Calculated properties

DFT (r2SCAN) run on WReB4 [#25] finished: B_0 = 331 GPa
r2SCANh run on CaSiN2 [#152] finished: V/N = 12.1 Å³/atom [experiment: CaSiN2 (Pbca): volume 12.11 Å³/atom (150 K, diffraction)]
DFT (r2SCAN) run on CsPtPb [#216] finished: magnetization M = 0.00 μB/atom
r2SCAN+U run on Rb5Co3O8 [#9] finished: V/N = 18.6 Å³/atom
DFT (r2SCAN) run on Y3AlO6 [#36] finished: formation energy from the elements = -3.74 eV/atom
DFT (r2SCAN) run on CeReC2 [Pnma] finished: V/N = 13.1 Å³/atom
hybrid DFT (HSE06) run on LuCuS2 [#166] finished: calculated VBM–CBM gap = 2.31 eV
hybrid DFT (HSE06) run on HT-Li3InBr6 finished: calculated VBM–CBM gap = 3.48 eV
DFT (r2SCAN) run on KMnBr4 [#2] finished: theoretical density = 3.65 g/cm3, decomposition energy (negative if stable) = 29 meV per atom, cohesive energy = 2.86 eV/atom
HSEsol run on BaHgO2 [R-3m] finished: calculated smallest direct gap = 3.89 eV, theoretical density = 6.65 g/cm3, decomposition energy (negative if stable) = -182 meV per atom
DFT (r2SCAN) run on BaB2O4 [#61] finished: V/N = 14.1 Å³/atom [experiment: BaB2O4 (R3c): volume 13.85 Å³/atom (173 K, diffraction)]
r2SCAN+U run on RbInCrF4 [#66] finished: V/N = 20.5 Å³/atom
DFT (r2SCAN) run on BaAl2Si2 [#63] finished: magnetization M = 0.00 μB/atom
DFT (r2SCAN) run on CsCuF4 [#140] finished: theoretical density = 3.84 g/cm3, decomposition energy (negative if stable) = 46 meV per atom, cohesive energy = 3.49 eV/atom
DFT (r2SCAN) run on CrBrCl [Pmn21] finished: V/N = 25.6 Å³/atom
r2SCAN+rVV10 run on CsPaS3 [#221] finished: Debye sound velocity = 2.88 km s⁻¹, highest acoustic velocity v_max over all propagation directions = 5.53 km s⁻¹, minimum acoustic velocity v_min over all propagation directions = 2.14 km s⁻¹, Z_ac (polycrystalline) = 25.0 MRayl, Cahill's glass limit of the phonon thermal conductivity at 300 K = 0.56 W/m-K